Computed values

Ag1 Ba1 Ca1 Sr2 [No. 123] was studied in r2SCAN, where its K_0 equals 17 GPa.
Pd2 Sc3 [No. 123] was studied in r2SCAN, where its K_0 equals 96 GPa.
Within r2SCAN+rVV10, In1 Te1 [No. 12] is found to have a K_0 of 24 GPa. Measurements on In1 Te1 (I4/mcm) find a bulk modulus of 28.7 GPa (high-pressure diffraction).
Within r2SCAN, Ag2 Al2 S3 Se1 [No. 5] is found to have a K_0 of 66 GPa.
Within r2SCAN, Mo1 Pt1 Rh6 [No. 123] is found to have a K_0 of 283 GPa.
RbZnPO4 [P21] was studied in r2SCAN, where its K_0 equals 42 GPa.
Within r2SCAN, Ac2O2Te [I4/mmm] is found to have a K_0 of 65 GPa.
F1 Lu1 S1 [No. 166] was studied in r2SCAN, where its K_0 equals 90 GPa.
C14H10N4O6Zn [No. 2] was studied in r2SCAN+rVV10, where its K_0 equals 16 GPa.
Within r2SCAN, Ca4Cu2Ag5 [P2/m] is found to have a K_0 of 50 GPa.
Au1 Pd6 Te1 [No. 225] was studied in r2SCAN, where its K_0 equals 162 GPa.
SrAg2F11 [I4/mcm] was studied in r2SCAN, where its K_0 equals 46 GPa.
Within r2SCAN, Ge2 Pt1 Rh1 Zn4 [No. 187] is found to have a K_0 of 134 GPa.
Within r2SCAN+rVV10, Ba3GaBi [C2/m] is found to have a K_0 of 21 GPa.
Within r2SCAN+rVV10, Janus SnSeS [No. 156] is found to have a K_0 of 34 GPa.
Within r2SCAN, K2GeF6 [P63mc] is found to have a K_0 of 29 GPa.
Within r2SCAN, Cu1 S1 Se2 Y4 [No. 10] is found to have a K_0 of 77 GPa.
O7 Si2 Sr1 Ti1 [No. 63] was studied in r2SCAN, where its K_0 equals 105 GPa.
La3 Sn1 Te2 [No. 71] was studied in r2SCAN+rVV10, where its K_0 equals 56 GPa.
Al2 Mg1 S6 Te1 [No. 15] was studied in r2SCAN, where its K_0 equals 54 GPa.
Within r2SCAN, Ni1 Pt1 [No. 141] is found to have a K_0 of 233 GPa.
Ca2 Ir1 P2 [No. 12] was studied in r2SCAN, where its K_0 equals 80 GPa.
F1 Ho4 Na5 O16 Si4 [No. 82] was studied in r2SCAN, where its K_0 equals 121 GPa.
Yb2Tl [Pnma] was studied in r2SCAN, where its K_0 equals 36 GPa.
Ba8 P1 Pd3 [No. 166] was studied in r2SCAN+rVV10, where its K_0 equals 14 GPa.
Within r2SCAN+U, CePO4 [P21/c] is found to have a K_0 of 119 GPa. Experimentally, CePO4 (P21/c) has a bulk modulus of 121 GPa (polycrystal).
Al5 Hf1 Rh2 [No. 139] was studied in r2SCAN, where its K_0 equals 137 GPa.
Within r2SCAN, Ti3V2N4 [C2/m] is found to have a K_0 of 257 GPa.
KEuPO4 [Pnma] was studied in r2SCAN, where its K_0 equals 70 GPa.
Within r2SCAN, In1 Sc2 Si1 [No. 11] is found to have a K_0 of 82 GPa.
Within r2SCAN+rVV10, Ag2 In1 Mn1 Se4 [No. 82] is found to have a K_0 of 55 GPa.
Within r2SCAN+rVV10, antiperovskite La3InO [No. 221] is found to have a K_0 of 73 GPa.